Calculated properties

Compound, Symmetry, Case, Method, Result, expt.
TlScS2, "P6_3/mmc, no. 194", -, DFT (r2SCAN), "lattice thermal conductivity along the most conductive direction at 300 K (BTE, r2SCAN) 2.91 W m-1 K-1; relative increase in r²SCAN κ_lat at T = 300 K on removing phonon-isotope scattering 0.39 %", -
AlWO4, "C2/m, no. 12", -, "derived from AMSET without the carriers' screening of phonons (r2SCAN's bands fitted to HSE06's, with spin-orbit coupling), and from the phonons' Boltzmann equation (r2SCAN+U)", maximum n-type thermoelectric figure of merit at 900 K (κL scaled from 300 K) 0.0232, -
ZnInPSe, "R3m, no. 160", -, Boltzmann equation in r2SCAN+rVV10, "relative coherence contribution to the lattice thermal conductivity at 300 K (BTE, r2SCAN) 0.47 %; ratio of κL in the most conductive direction to that in the least conductive at 300 K (Boltzmann transport, r²SCAN) 1.15; worst-direction phonon thermal conductivity kph at 300 K (Boltzmann transport, r2SCAN) 14.31 W m-1 K-1; mean fractional phonon linewidth at T = 300 K from r²SCAN Boltzmann transport calculations 0.75 %; isotropically averaged lattice contribution to the thermal conductivity at 300 K (vdW-corrected r2SCAN) 15.7 W m-1 K-1", -
chalcopyrite-type ZnSnP2, -, -, DFT (r2SCAN), density ρ 4.52 g cm⁻³; signed distance to the hull of all other phases (positive above) -26 meV per atom; cohesive energy (E_coh) 3.15 eV atom⁻¹, "density 4.527 g/cm³ (chalcopyrite, X-ray)"
Cu2ZnSiTe4, "I-4, no. 82", -, "HSE06 with independent particles, at long wavelengths", HSE06 independent-particle birefringence in the long-wavelength limit 0.006; long-wavelength refractive index (HSE06-IPA) 2.96, -
ZnIn2TeS3, "P2/m, no. 10", -, r2SCAN+rVV10, "lattice thermal conductivity along the most conductive direction at 300 K (BTE, r2SCAN) 6.16 W m-1 K-1", -
AgZn2BO4, "I-42m, no. 121", -, a thermal average over PBEsol's bands (fitted to HSE06's), n-type conductivity effective mass from HSE06 bands 0.338 mₑ, -
alpha-quartz BeF2, P3121, -, r2SCAN+U, Debye velocity vD 3.50 km/s; fastest elastic wave speed in any crystal direction 5.64 km/s; slowest speed of sound in any crystal direction 2.60 km/s; longitudinal acoustic impedance of the polycrystalline aggregate 11.8 MRayl; amorphous limit of the lattice thermal conductivity at 300 K from the Cahill model 1.14 W m-1 K-1, -
Hf2ZrN4, "Cmcm, no. 63", "temperature: 300, mass of: Hf, mass: 48.0", "Boltzmann equation in r2SCAN, with Hf's mass set to 48", "relative coherence contribution to the lattice thermal conductivity at 300 K (BTE, r2SCAN, one element's mass changed) 4.08 %; four-phonon scattering fraction for heat-carrying modes at 300 K from the Boltzmann transport equation with r2SCAN and an altered atomic mass for one element 8.6 %; mean free path above which phonons carry half of the heat at 300 K (Boltzmann transport equation, r²SCAN, altered mass for one element) 20.0 nm; κph,a (300 K, r2SCAN BTE, modified mass for one atomic species) 19.49 W m-1 K-1; phonon thermal conductivity along the b axis at T = 300 K from r²SCAN Boltzmann transport calculations with the mass of one atomic species modified 11.64 W m-1 K-1; lattice thermal conductivity along the c axis at 300 K (BTE, r2SCAN, one element's mass modified) 9.26 W m-1 K-1", -
Zr4NiP, "I422, no. 97", -, DFT (r2SCAN), density ρ 6.82 g cm⁻³; cohesive energy (E_coh) 5.88 eV atom⁻¹; D(EF) 1.03 per eV per atom, -
wallisite TlPbCuAs2S5, -, -, BSE on r2SCAN, sulfur K-edge XANES linear dichroic signal 0.54 Mb; redshift of the first sulfur K-edge peak from the conduction band onset by the Bethe-Salpeter equation 0.5 eV, -
Cu3MgV4O14, "P1, no. 1", -, Boltzmann equation in r2SCAN+U, "relative contribution of phonon coherences to the lattice thermal conductivity at 300 K (BTE, r2SCAN+U) 41.66 %; mean phonon Γ/ω at 300 K (r2SCAN+U BTE) 4.97 %", -
RhGe, Pnma, -, "r2SCAN, quasi-harmonic to first order", "direction-averaged linear expansion coefficient αL(300 K) computed with the r2SCAN functional 11.1 10⁻⁶/K; average linear thermal expansion coefficient from 300 to 1000 K calculated with r2SCAN 11.7 10⁻⁶/K; r2SCAN-calculated mean Grüneisen constant at 300 K 1.99; αV BT (300 K, r²SCAN) 5.19 MPa/K", -
wurtz-stannite Cu2ZnGeTe4(010), -, -, DFT (r2SCAN), E_vac − E_VBM 4.64 eV, -
NdMgGa(0001), "P-62m, no. 189", -, DFT (r2SCAN), surface energy per unit area 1.27 J m⁻², -
YRhGa, "Pnma, no. 62", -, anisotropic Eliashberg theory in r2SCAN, "Tc (anisotropic Eliashberg, r2SCAN, any SOC correction included) 1.7 K", -
Ruddlesden-Popper Sr2TiO4, -, -, hybrid DFT (HSE06), computed bandgap energy 3.52 eV, "optical gap 3.46 eV (from a Tauc plot for an indirect gap, at an unstated temperature, by diffuse reflectance, on a powder)"
Zr3In, Pm-3m, -, PBEsol with the coupling to phonons, electronic heat capacity coefficient γel 8.26 mJ/(mol K²), -
Nb3BeC, "Cmcm, no. 63", -, DFT (r2SCAN), "intrinsic London penetration depth from r²SCAN, with any correction for spin-orbit coupling 60 nm; coherence length ξ of the defect-free superconductor from r2SCAN, with any correction for spin-orbit interaction 2311 nm; λ⟨ω²⟩ (r2SCAN, with any SOC correction) 404 meV²; r2SCAN logarithmically averaged phonon energy ħω_log, with the spin-orbit coupling correction if any 23.8 meV", -
schafarzikite-type NiSb2O4, -, -, r2SCAN+U+rVV10, magnetic moment per atom 0.00 μB/atom, -
Cs2AsTe3, P21/c, -, "r2SCAN+rVV10 with the gap of HSE06, with independent particles", optical constant k of the film at 193 nm 1.68; Re(ñ) of the film at 193 nm 1.95, -
AgCuAl2Te4, "I-4, no. 82", -, "a thermal average over PBEsol's bands (fitted to HSE06's, with spin-orbit coupling)", n-type conductivity effective mass from HSE06 bands 0.158 mₑ, -
Tb5SnTe5, "C2/m, no. 12", -, "phonons alone in r2SCAN, at 300 K", electronic mean free path ℓ at T = 300 K calculated with r²SCAN 12.6 nm, -
MgCd2ZnO4, "Imma, no. 74", -, hybrid DFT (HSE06), V/N 11.3 Å3/atom, -